Computed values

Compound & Space group & System & Functional & Remark & Theoretical electronic band gap [eV] & experiment \\
\hline
alpha-dilithium oxide & - & (311) face, 5.5-Å-thick slab & hybrid DFT (HSE06) & - & 3.44 & bulk Li2O (Fm-3m): band gap = 8.0 eV \\
tetragonal CoNi₃Cu₂ & P4mm & (110) face, 3.5-Å-thick slab & PBEsol+DMFT & - & 0.00 & - \\
tetragonal CeCoGe₃ & I4mm & (100) face, 10.6-Å-thick slab & DFT (LDA) & - & 0.00 & bulk CeCoGe3 (BaNiSn3 type, I4mm): band gap = 0 eV (a metal, no gap) \\
tetragonal CaRuCoAs₂ & I4̄m2 & (100) face, 7.9-Å-thick slab & hybrid DFT (HSE06) & - & 0.00 & - \\
rhombohedral Fe₅Pt & R3̄m & (112̄0) face, 3.9-Å-thick slab & DFT (PBEsol) & not the ground state & 0.00 & - \\
tetragonal Sc₄ZrZn & P4/mmm & (110) face, 6.8-Å-thick slab & r2SCAN+D3(BJ)-ATM & - & 0.00 & - \\
Mn3Pt & Pm-3m & (111) surface, 6.2 Å film & hybrid DFT (HSE06) & - & 0.00 & bulk Mn3Pt (cubic L1_2, Pm-3m): band gap = 0 eV (metallic, no gap) \\
trigonal copper gallium ditelluride & P3m1 & (112̄0) face, 8.5-Å-thick slab & hybrid DFT (HSE06) & - & 1.24 & bulk CuGaTe2 (phase not stated): band gap = 1.23 eV (298 K, direct) \\
monoclinic Ta₅Pt & C2/m & (100) face, 4.8-Å-thick slab & HISS & - & 0.00 & - \\
tetragonal AgZn₂TlS₄ & I4̄2m & - & hybrid DFT (HSE06) & - & 1.53 & - \\
monoclinic Pt₈PdAl₂ & C2/m & (001) face, 17.8-Å-thick slab & hybrid DFT (HSE06) & - & 0.00 & - \\
rhombohedral Ru₅Rh & R32 & (101̄0) face, 5.4-Å-thick slab & hybrid DFT (HSE06) & - & 0.00 & - \\
orthorhombic WSTe & Imm2 & two-dimensional (2D) nanosheet, 2 monolayers & TASK & - & 1.31 & - \\
tetragonal Sc₂RuZn₄ & P4/nmm & (100) face, 16.7-Å-thick slab & hybrid DFT (HSE06) & - & 0.00 & - \\
monoclinic Sb₂SSeTe & Pm & - & HSEsol & - & 0.41 & - \\
orthorhombic strontium pyroniobate & Cmcm & - & DFT (PBEsol) & - & 2.36 & Sr2Nb2O7 ((110) layered perovskite, Cmc21): band gap = 4.1 eV \\
tetragonal LaPtPdAl₂ & P4/nmm & (100) face, 6.5-Å-thick slab & r2SCAN+SOC & - & 0.00 & - \\
tetragonal ZrAg₂ & I4/mmm & (100) face, 5.3-Å-thick slab & HSEsol & - & 0.00 & - \\
tetragonal ordered Ba₀.₈Sr₀.₂Au & P4/mmm & (110) face, 11.0-Å-thick slab & vdW-DF3-opt2 & - & 0.00 & - \\
Ta₃Mo₄ & - & thin film exposing the (001) face, thickness ≈ 11 Å, indexed as {100} in the underlying cubic cell, Nb substituted for the outermost Mo & hybrid DFT (HSE06) & - & 0.00 & - \\
NbW4 & I4/m & - & r2SCAN+SOC & - & 0.00 & - \\
SrMgZnGa2 & I-4m2 & (100) surface, 8.7 Å film & DFT (LDA) & - & 0.00 & - \\
tetragonal ordered CdSn₀.₅Ge₀.₅As₂ & I4̄2m & (100) face, 8.8-Å-thick slab & DFT (LDA) & doubtful: the gap is so narrow that the bands may be crossed or inverted & 0.04 & - \\
trigonal TlCdSbBr₆ & P312 & (112̄0) face, 10.7-Å-thick slab & DFT (PBEsol) & - & 2.48 & - \\